First-principles data

Compound & Symmetry & Case & Theory & Remark & Result & measured \\
\hline
In (indium) & I4/mmm & +2% uniaxial strain along [001], other dimensions held & BLYP & - & density of states within about 0.2 eV of the Fermi energy 0.576 states/eV per atom; mean magnitude of the group velocity on the Fermi surface 11.41 10⁵ m/s; ħω_p (directional average) 8.382 eV; Drude ħω_p (ab-plane component) 8.462 eV; free-carrier plasma energy in the c direction 8.220 eV; orientation-averaged ρλ product 9.092 10⁻¹⁶ Ω m² & unstrained In (I4/mmm): plasma energy = 10.9 eV (unrestricted Drude plus two-Lorentz fit) \\
GaAlBP3 & Imm2 & - & r²SCAN & - & crystallographic density Dx 3.206 g/cc; average nearest-neighbor distance ⟨dNN⟩ 2.204 angstrom; lattice parameter a 3.602 angstrom; lattice parameter b 3.620 angstrom; c-axis lattice parameter 15.92 angstrom; mean bond length between the P site and its 4 nearest neighbours 2.245 angstrom & - \\
Hg3Ga3Te2SeI3 & P31m & - & ωB97X & - & calculated minimum direct band gap 5.567 eV & - \\
CsK4H5 & C2/m & -0.5% biaxial strain in the (001) plane & GGA-PBEsol & - & minimum optical phonon frequency ω_min at the Γ point (imaginary modes negative) 46.39 cm-1; relative permittivity εr (electronic contribution, averaged over directions) 2.983; polarization-averaged long-wavelength refractive index 1.727 & - \\
PbGe9 & I-4m2 & - & GFN1-xTB (tight binding) & - & average volume per atom 25.8 Å3/atom & - \\
In8N5P3 & P3m1 & - & BEEF-vdW & - & E_form 0.14 eV/atom & - \\
Mg4IrCu & I422 & at 5 GPa & r²SCAN & without LO-TO splitting & highest phonon wavenumber at q = 0 (without LO–TO splitting) 329 cm-1 & - \\
ZnAlInTiO6 & R3 & - & r2SCAN+D3(BJ) & doubtful & effective mass of electrons 2.39 m_e & - \\
SrYSi & P4/nmm & - & MACE-MPA-0 (machine-learned potential) & - & elastic stiffness c44 17.45 GPa; VRH Poisson's ratio 0.311; polycrystalline longitudinal sound velocity 3.940 km s⁻¹; isotropic aggregate VS 2.064 km s⁻¹; θD^el 221.8 K & - \\
Zn2Si2PAs3 & C2 & - & evGW0@r2SCAN & - & calculated minimum direct band gap 1.778 eV & - \\
Pt3Ag2Cu & P-3m1 & - & r²SCAN & - & bulk resistivity at room temperature 3.9 μΩ cm & - \\
KRb3Sr4Bi3As & I4mm & - & GGA-PBEsol & - & effective mass of electrons 0.16 m_e & - \\
MgH2 (magnesium hydride) & Pnma & - & r²SCAN & - & GH 28.55 GPa; polycrystalline Young's modulus (Hill) 74.70 GPa; ΔE relative to the rutile structure 95.13 meV/atom; VRH Poisson's ratio 0.308; polycrystalline longitudinal sound velocity 7.551 km s⁻¹ & - \\
V2Ru & I4/mmm & - & LDA & without LO-TO splitting & highest phonon wavenumber at q = 0 (without LO–TO splitting) 357 cm-1 & - \\
PNO2F6 & Cmmm & - & HISS & - & calculated minimum direct band gap 6.523 eV & - \\
NiAs-type MgTe & P63/mmc & -3% biaxial strain in the (11-20) plane & HISS+SOC & - & calculated minimum direct band gap 2.922 eV & unstrained MgTe (F-43m): band gap = 3.6 eV \\